Computed values

Mg2AsI (space group R3m), (0001) in-plane biaxial strain of +1.5% by DFT (PBEsol) (remark: without LO-TO splitting) => highest zone-center phonon 340 cm-1
CdSnSbBi (space group Pmm2), (100) in-plane biaxial strain of -3% by rev-vdW-DF2 => volume 28 Å³/atom
zinc chloride (space group R-3m) by PBE+D3(BJ) => volume 21 Å³/atom [experiment: ZnCl2 (P21/c): volume = 25.33 Å³/atom (diffraction)]
SrPbTiSnO6 (space group R3m), +0.75% uniaxial strain along [0001] by PET-MAD-S 1.6 (machine-learned potential) => volume 13 Å³/atom
gamma-TiCu by r2SCAN meta-GGA => density 6.540 g/cm³, mean distance to the nearest neighbour 2.582 Å, lattice constant a 3.099 Å, lattice constant c 5.893 Å, mean distance from the Cu site to its 12 nearest neighbours 2.723 Å [experiment: a = 3.107, c = 5.919 Å (γ, B11); TiCu (amorphous): density = 6.25 g/cm³]
ordered Ge0.5Si2.5N4 (space group Pm), shear strain of +2.25% between the [001] and [010] directions by PET-OMAD-S+D3(BJ) (machine-learned potential) => energy relative to the unstrained cell 1.387 meV/atom, shear stress 1.830 GPa
ScInAlN3 (space group Imm2) by DFT (PBE) (remark: doubtful: it includes the strain energy of another functional's geometry) => formation energy -0.8 eV/atom
Nb3AlC2 (space group P6_3/mmc), under uniaxial strain of -1% in the [0001] direction by DFT (PBEsol) => density of states within about 0.4 eV of the Fermi level 0.299 states/eV per atom, energy relative to the unstrained cell 1.105 meV/atom, uniaxial stress, positive in tension -2.857 GPa
ordered SnSe0.5S1.5, free-standing 2D crystal, under an in-plane biaxial strain of +3% by HSE06@PBE => electron affinity 5.2 eV
CoNi2Sn6 (space group P-3m1) by DFT-LDA (remark: doubtful: it includes the strain energy of another functional's geometry) => formation energy -0.1 eV/atom
La2NiO4 (space group I4/mmm) by DFT (PBE) (remark: doubtful: it includes the strain energy of another functional's geometry) => formation energy -2.6 eV/atom
HfMoO5 (space group C2/m), Cm order with 86% unlike pairs by WC (remark: doubtful: it includes the strain energy of another functional's geometry) => formation energy -2.7 eV/atom
In5P3AsSb (space group R3m) by DFT (PBEsol) (remark: doubtful: it relaxed to a cell whose proportions differ from the given one's by over 8%) => formation energy -0.1 eV/atom
WCr2B3 (space group Cmcm) by DFT (PBEsol) => density 9.907 g/cm³, mean distance to the nearest neighbour 1.985 Å, lattice constant a 3.016 Å, lattice constant b 8.029 Å, lattice constant c 8.868 Å
aluminium chloride, free-standing 2D crystal, under an in-plane biaxial strain of -1% by r2SCAN meta-GGA => electron affinity 1.9 eV
GaB3N3P (space group Pmm2) by TPSS => computed smallest direct gap 1.594 eV